Within rVV10, Bi2STeCl2 in P3m1 (uniaxial ε_[0001] = +2%, ε⊥ = 0) is found to have a lowest ω_opt(Γ) (< 0 if imaginary) of 19.66 cm⁻¹. hcp cadmium metal (under uniaxial strain of -2.25% in the [11-20] direction) was studied in r²SCAN, where its calculated band gap equals 0.00 eV. Experimentally, unstrained Cd (P63/mmc) has a band gap of 0 eV (a metal, no gap). Within PBEsol, Ba2SrO3 in Immm is found to have an atomic volume of 19.4 Å^3/atom. WCuAl2 in P4/mmm was studied in r²SCAN, where its density of electronic states g(E) within roughly 0.2 eV on either side of the Fermi level equals 0.616 states/eV per atom, its average band velocity magnitude at EF equals 3.813 10⁵ m/s, its Hill-averaged shear modulus GH equals 76.51 GPa, its E_VRH equals 200.3 GPa, its elastic tensor component C11 equals 222.6 GPa and its elastic tensor component C12 equals 159.9 GPa. Cd2HgSe3 in Cc was studied in optPBE-vdW, where its lowest ω_opt(Γ) (< 0 if imaginary) equals 21.15 cm⁻¹. Within HISS, Sn3SiGe in R3m (remark: doubtful: the gap is so narrow that the bands may be inverted) is found to have a mh* (harmonic average over directions) of 0.080 mₑ. Within PBEsol, CaPtSi3 in I4mm is found to have an electrical resistivity at 300 K of 22.2 μΩ-cm. Mo4Al in I4/m was studied in r²SCAN, where its theoretical density equals 8.847 g/cm3, its mean nearest-neighbour (NN) spacing equals 2.663 Å, its cell parameter a equals 6.981 Å, its length of lattice vector c equals 3.164 Å and its ⟨d⟩ from the Al site to its 14 NNs equals 2.904 Å. TaNSe in C2/m was studied in r²SCAN+D3(BJ)-ATM, where its atomic volume equals 19.9 Å^3/atom. RbCdYBr6 in P312 was studied in r²SCAN+D3(BJ)-ATM (remark: without LO-TO splitting), where its highest optical phonon frequency at Γ equals 203 cm⁻¹. TiHf2V in F-43m was studied in r²SCAN (remark: doubtful), where its net magnetization equals 0.15 μB per atom. Within PBEsol, AuLi in P213 (on the lattice of AuZn) is found to have a density of electronic states g(E) within roughly 0.2 eV on either side of the Fermi level of 0.237 states/eV per atom.